Ag2GaBO4 (Pc) / r²SCAN / density 6.60 g/cm³ / energy above competing phases 89 meV/atom / cohesive energy 4.70 eV/atom
KSbTe (P21/m) / r2SCAN+rVV10 / magnetic moment 0.00 μB per atom
lanthanum gold germanide (La2Au5Ge3) (Ibam), (130) surface plane / r²SCAN / surface energy 0.89 J/m²
Lu3ZrC3 (I4132) / r²SCAN / formation energy -0.62 eV per atom
intermetallic V3Mn2 (R-3m) / r²SCAN / formation energy -0.14 eV per atom
intermetallic Ba5PtAuAl18 (P-1) / r²SCAN / bulk modulus 59 GPa
calcium palladium oxide (CaPd2O5) (Cmcm) / r²SCAN / formation energy -1.19 eV per atom
Zr3Nb2MnGe3 (Immm) / r²SCAN / magnetic moment 0.03 μB per atom
gadolinium protactinium zirconium oxide (GdPaZr6O16) (P1) / r²SCAN (remark: the magnetic order is undecided) / largest atomic moment 6.82 μB / magnetisation 0.27 T / lead of parallel spins over the best other order 0.0 meV per magnetic atom
intermetallic CaY4Cu4Zn (P4/m) / r²SCAN / formation energy -0.22 eV per atom
LiNb6In2B3Bi2 (P-3m1) / r²SCAN / volume 17.7 Å³ per atom
sodium gallium telluride (NaGaTe2) (I-42d) / r2SCAN+rVV10 / mean surface energy of the equilibrium shape 0.37 J/m² / share of the equilibrium shape on its main form of face 51 % / flatness of the equilibrium shape 1 / elongation of the equilibrium shape 1.05 / sphericity of the equilibrium shape 0.94 / formation energy of a 5 nm particle -0.590 eV per atom
copper manganese aluminum oxide (CuMn2AlO6) (C2/c), (001) surface plane, on: cation / r2SCAN+U / adsorption energy of CO on a metal or metalloid ion -2.11 eV / adsorption energy of H2O on a metal or metalloid ion -1.33 eV / adsorption energy of CO on a metal or metalloid ion less that of H2O -0.78 eV
indium selenide (InSe) (C2/m) / HSE06 with spin-orbit coupling / calculated band gap 1.38 eV; vs expt.: InSe (γ, R3m): band gap 1.25 eV (single crystal, 298 K, PL peak energy, exfoliated multilayer flake about 20 nm thick, photoluminescence)
ordered Ge0.5Si0.5 (R-3m), (01-15) surface plane / r²SCAN (remark: may be polar) / surface energy 1.40 J/m²
Ta2O5 (Immm) / HSE / calculated least direct gap 4.89 eV / calculated band gap with spin-orbit coupling 4.82 eV / density 5.26 g/cm³ / energy above competing phases 82 meV/atom; vs expt.: Ta2O5 (Amm2): band gap 4.0 eV (powder, diffuse reflectance); Ta2O5 (phase not stated): band gap 4.0 eV (n-type), density 8.2 g/cm³ (printed as specific gravity)
lead zirconium oxide (PbZr2O6) (Pc) / r²SCAN / shear modulus 73 GPa / Young's modulus 189 GPa
cadmium gallium selenide (CdGa2Se4) (R3) / r2SCAN+rVV10 / volume 27.1 Å³ per atom; vs expt.: CdGa2Se4 (I-4): volume 25.28 Å³/atom (diffraction)
tantalum molybdenum gallium boride (TaMo2Ga2B4) (P42/mmc) / r²SCAN / shear modulus 164 GPa / Young's modulus 404 GPa
NaBiSiO5 (C2/c), (20-1) surface plane / r²SCAN / surface energy 0.73 J/m²
thallium silver fluoride (TlAgF2) (R-3m) / DD-RSH-CAM with spin-orbit coupling / calculated band gap 3.52 eV
Bi3Se2S2 (C2/m), (111) surface plane / r²SCAN / adsorption energy of whole H2O in r2SCAN -0.42 eV
BaNbCN (P4/nmm) / r²SCAN / formation energy -0.82 eV per atom
magnesium oxide (MgO) (Fm-3m) / HSE / formation energy -2.80 eV per atom; vs expt.: formation enthalpy -143.84 kcal/mol (fcc, 298 K)
CdSiP2 (I-42d), (110) surface / G₀W₀@r2SCAN, with the vacuum from r2SCAN / ionisation energy by G0W0 6.22 eV / electron affinity by G0W0 4.05 eV
copper sulfide (Cu4S3) (R-3m) / GGA-PBEsol / volume 15.4 Å³ per atom
intermetallic Ta16Ru7 (I4/mmm) / r²SCAN / density 15.66 g/cm³ / energy above competing phases 38 meV/atom / cohesive energy 7.75 eV/atom / states at Fermi level 0.45 per eV per atom
Sc7O3N4 (R3) / r²SCAN / bulk modulus 202 GPa
magnesium vanadium oxide (Mg6V2O9) (R-3) / r²SCAN / shear modulus 119 GPa / Young's modulus 285 GPa
sodium zinc aluminum sulfide (NaZn3AlS5) (P212121) / r2SCAN+rVV10 / bulk modulus 62 GPa
copper molybdenum oxide (CuMo2O6) (P-1) / r²SCAN / bulk modulus 108 GPa
zinc oxide (ZnO) (P63/m) / HSE / calculated band gap 2.72 eV; vs expt.: ZnO (P63mc): band gap 3.4 eV (298 K)